Simulation summary

With GGA-PBE, we obtain for the (11-20) surface of InGaP2 (P3m1) (4.0 Å film) an electron affinity of 3.73 eV.
Calculations on a (110)-oriented surface of Cs2PtH3F3 (Fmm2, orthorhombic) (9.3 Å film) with HSE yield an electron affinity of 2.42 eV.
With GGA-PBEsol, we obtain for a (010)-oriented surface of CdHg2Te3 (Imm2, orthorhombic) (6.9 Å film) an electron affinity of 4.10 eV.
Calculations on a (100)-oriented surface of monoclinic Ga2O3 (6.0 Å film) with PBE+D4 yield an electron affinity of 4.78 eV. In the lab, the (100) surface of Ga2O3 (C2/m) shows an electron affinity of 4 eV (single crystal, (100) face, photoemission spectroscopy).
Calculations on a (11-20)-oriented surface of AgTaO3 (R-3c, rhombohedral) (5.5 Å film) with r²SCAN yield an electron affinity of 3.12 eV.
Calculations on a 2D form of In6Te5S with GGA-PBEsol (remark: doubtful) yield an electron affinity of 3.92 eV.
With HSE, we obtain for the (110) surface of antifluorite K2O (Fm-3m) (9.0 Å film) an electron affinity of 1.23 eV.
Calculations on a (0001)-oriented surface of LuOF (R-3m, rhombohedral) (12.4 Å film) with GGA-PBEsol yield an electron affinity of 2.09 eV.
Calculations on a (110)-oriented surface of anatase (TiO2) (12.0 Å film) with GGA-PBEsol yield an electron affinity of 4.54 eV. When TiO2 (anatase, I41/amd) is measured, the electron affinity is 3.9 eV.
Calculations on S substituting for O in a sheet of H3OCl (1 in 4) with GGA-PBE (remark: doubtful) yield an electron affinity of 2.09 eV.
With GGA-PBE, we obtain for the (11-20) surface of Hg2PBr (R3m) (6.5 Å film) an electron affinity of 3.92 eV.
Calculations on the (010) surface of Al3BP4 (Cm) (3.7 Å film) with GGA-PBE yield an electron affinity of 3.98 eV.
With GGA-PBE, we obtain for a (100)-oriented surface of Y2Si3N4O3 (P-421m, tetragonal) (7.6 Å film) an electron affinity of 2.95 eV.
With HSE03, we obtain for a (11-20)-oriented surface of ordered GaP0.2As0.4Sb0.4 (R3m, rhombohedral) (6.2 Å film) an electron affinity of 4.59 eV.
Calculations on a (110)-oriented surface of zinc-blende Sn0.5Ge0.5 (10.8 Å film, hydrogen-capped) with GGA-PBEsol yield an electron affinity of 3.93 eV.
With LDA, we obtain for a (11-20)-oriented surface of ordered Mg0.5Zn0.5S0.5Se0.5 (P3m1, trigonal) (12.1 Å film) an electron affinity of 3.99 eV.